DFT results

trigonal Al$_{2}$GaSb$_{3}$ (P3m1, no. 156) by PET-OMat-S (machine-learned potential) -> elastic stiffness c44 25.55 GPa, VRH Poisson's ratio 0.250, H$_{V}$ (empirical estimate) 4.349 GPa, isotropic aggregate V$_{P}$ 4.390 km s⁻¹, S-wave velocity of the polycrystalline material 2.534 km s⁻¹, Debye temperature derived from elastic moduli 269.1 K
2H-NbSe2 (P63/mmc) by vdW-DF3-opt2 (remark: doubtful: a label or description may not fit the structure that was computed) -> D(E) averaged from about 0.2 eV below to about 0.2 eV above E$_{F}$ 0.970 states/eV per atom, G$_{Hill}$ 20.97 GPa, E$_{VRH}$ 54.73 GPa, ΔE vs. 1T structure -18.80 meV atom⁻¹
Co2AlSi (Fm-3m), spins alternating (110) planes by r2SCAN -> net magnetization 0.0 Bohr magnetons per atom
monoclinic Pt$_{10}$Pd$_{4}$CoFe (C2/m, no. 12) by PBEsol -> formation energy per atom 0.0 eV atom⁻¹
tetragonal Al$_{2}$PtZn$_{2}$IrMn$_{2}$ (P$\bar{4}$m2, no. 115) by r2SCAN -> D(E) averaged from about 0.2 eV below to about 0.2 eV above E$_{F}$ 0.344 states/eV per atom, spin polarization near the Fermi level -9.93 %, maximum spin magnetic moment on a single atom 3.767 μB
TiO2(B) (C2/m) by SevenNet-0 (machine-learned potential) -> cell volume per atom 12 Å³ per atom; vs measured: TiO2 (P42/mnm): volume = 10.39 Å³/atom (diffraction)
tetragonal In$_{2}$Ba$_{3}$O$_{6}$ (I4/mmm, no. 139), +1.5% [100] uniaxial strain by r2SCAN -> cell parameter along the c axis 21.63 angstrom, crystal density 6.371 g/cm³, mean nearest-neighbor separation 2.255 angstrom, minimum first-shell distance around Ba 2.557 angstrom, longest Ba bond length in the first coordination shell 2.794 angstrom, strain averaged over the two transverse directions -0.580 %; vs measured: unstrained In2Ba3O6 (I4/mmm): a = 4.192, c = 21.689 Å (diffraction)
orthorhombic Ni$_{3}$Co$_{2}$Ru$_{2}$ (Cmmm, no. 65) by SevenNet-0 (machine-learned potential) -> lowest Γ-point phonon frequency excluding acoustic modes (imaginary reported as negative) -79.80 cm-1